First-principles data

Calculations on SnZr3S8 [P-3m1, trigonal] with WC yield a computed band-gap energy of 0.00 eV.

With PBE, we obtain for Nb2TaNaK2O9 [Pm, monoclinic] a computed band-gap energy of 2.09 eV.

With HSE06@PBE, we obtain for 2H-SiC [P63mc] a computed band-gap energy of 3.22 eV. Experimentally, SiC (P63mc) has a band gap of 3.2 eV (2H).

With HSEsol, we obtain for W3MoSe4S4 [Pm] a computed band-gap energy of 1.28 eV.

Calculations on SnTiSr2O6 [Fm-3m, cubic] with HSEsol yield a computed band-gap energy of 4.68 eV.

Calculations on the (0001) facet of bismuth oxide [R-3c, rhombohedral] (9.2 Å film) with HSE06@PBE yield a computed band-gap energy of 3.16 eV. In the lab, bulk Bi2O3 (α, monoclinic, P21/c) shows a band gap of 2.85 eV.

Calculations on tantalum pentoxide [Cmmm, orthorhombic] with PBE0@PBE yield a computed band-gap energy of 4.64 eV. When Ta2O5 (phase not stated) is measured, the band gap is 3.9 eV.

Calculations on zinc-blende cadmium selenide with HSE06 yield a computed band-gap energy of 1.60 eV. In experiments on it, the band gap is 1.7 eV (sphalerite, 300 K, direct).

Calculations on a sheet of InPN2 [P3m1] (1 layer) with PBE+D3(BJ) yield a computed band-gap energy of 0.00 eV.

Calculations on ferroelectric lithium niobate with HSE06@PBE yield a computed band-gap energy of 5.47 eV. Experiment gives it an optical gap of 3.81 eV (powder, direct allowed Tauc fit, UV-Visible Tauc plot).

Calculations on rutile-type silica with HSE06@PBE yield a computed band-gap energy of 7.51 eV. Experimentally, SiO2 (P42/mnm) has an optical gap of 8.75 eV (single crystal, 290 K, optical absorption threshold).

With WC, we obtain for ordered Al0.5In0.5P [P-4m2, tetragonal] a computed band-gap energy of 1.54 eV. Experimentally, Al0.5In0.5P (alloy, F-43m) has a smallest direct gap of 2.61 eV (film, 6e+17 carriers per cm³, p-type cladding layer in laser structure, photoreflectance).

With PBEsol, we obtain for the (110) facet of chalcopyrite copper gallium telluride (6.4 Å film) a computed band-gap energy of 0.22 eV. In experiments on bulk CuGaTe2 (chalcopyrite, I-42d), the band gap is 1.23 eV.

Calculations on body-centered cubic gold with rSCAN yield a computed band-gap energy of 0.00 eV. Experiment gives Au (phase not stated) a band gap of 0 eV (a metal, no gap).

Calculations on the (0001) facet of corundum-type indium oxide (9.7 Å film) with r2SCAN yield a computed band-gap energy of 1.94 eV. In the lab, bulk In2O3 (corundum (α), R-3c) shows an optical gap of 3.7 eV.

Calculations on the (11-20) surface of GaAlO3 [R-3] (9.9 Å film) with PBE0@PBE yield a computed band-gap energy of 4.68 eV. Measurements on GaAlO3 (alloy, R-3c) find a band gap of 6.45 eV (film, XPS energy-loss onset).